We ran TPSSh on GeSi2 [C2/m] and found that its calculated smallest direct gap is 1.623 eV.
When Na7BiO6 [R3] is calculated with DFT-HSE06, the calculated smallest direct gap is 2.880 eV.
We ran DFT-HSE06 on GaInAs2 [Cm] and found that its calculated smallest direct gap is 0.664 eV. Experiment gives Ga0.5In0.5As (alloy, F-43m) a band gap of 0.75 eV.
When MgCdSn2P2As2 [P1] (+3% uniaxial strain along [100], other dimensions held) is calculated with DFT-HSE06, the calculated smallest direct gap is 1.023 eV, the energy relative to the unstrained cell is 6.190 meV/atom and the uniaxial stress, positive in tension is 2.464 GPa.
When MoMgN2 [P63/mmc] is calculated with DFT-HSE06, the calculated smallest direct gap is 2.404 eV.
When LaRb2CsI6 [R3] is calculated with DFT-HSE06, the calculated smallest direct gap is 4.803 eV.
When geikielite (MgTiO3) [R-3] (-2.4% uniaxial strain along [1-100]) is calculated with DFT-HSE06, the calculated smallest direct gap is 5.346 eV, the energy relative to the unstrained cell is 5.186 meV/atom and the uniaxial stress, positive in tension is -6.825 GPa. In the lab, unstrained MgTiO3 (R-3) shows a band gap of 3.7 eV (298 K).
When ZnS [P3m1] (-1% biaxial strain in the (11-20) plane) is calculated with HSEsol, the calculated smallest direct gap is 3.273 eV. Measurements on unstrained ZnS (zincblende, F-43m) find a band gap of 3.66 eV (300 K, direct).
We ran AM05 on In2Al2P3As [P3m1] and found that its calculated smallest direct gap is 1.384 eV.
When HfSSe [P3m1] (at p = 1.5 GPa) is calculated with HSE06+D3(BJ), the calculated smallest direct gap is 1.750 eV.
When PbMgSeS [I41md] is calculated with DFT-r2SCAN, the calculated smallest direct gap is 1.531 eV.
We ran LC-ωPBE on Ga2AlN3 [I-4m2] and found that its calculated smallest direct gap is 9.296 eV. When Ga2AlN3 (alloy, P63mc) is measured, the band gap is 4.09 eV (film, photoluminescence peak).
We ran WC on Mg4ZnO5 [Immm] and found that its calculated smallest direct gap is 3.599 eV.
When Mg2Zn4SeTe5 [P3m1] (on the lattice of Cd2Zn4SeTe5) is calculated with DFT-HSE06, the calculated smallest direct gap is 1.664 eV.
We ran HISS on GaTlCs2Se6 [Cm] and found that its calculated smallest direct gap is 1.094 eV and its hole mass (harmonic mean over directions) is 0.792 m_e.
We ran DFT (LDA) on SnSr6O8 [Fm-3m] and found that its calculated smallest direct gap is 2.403 eV.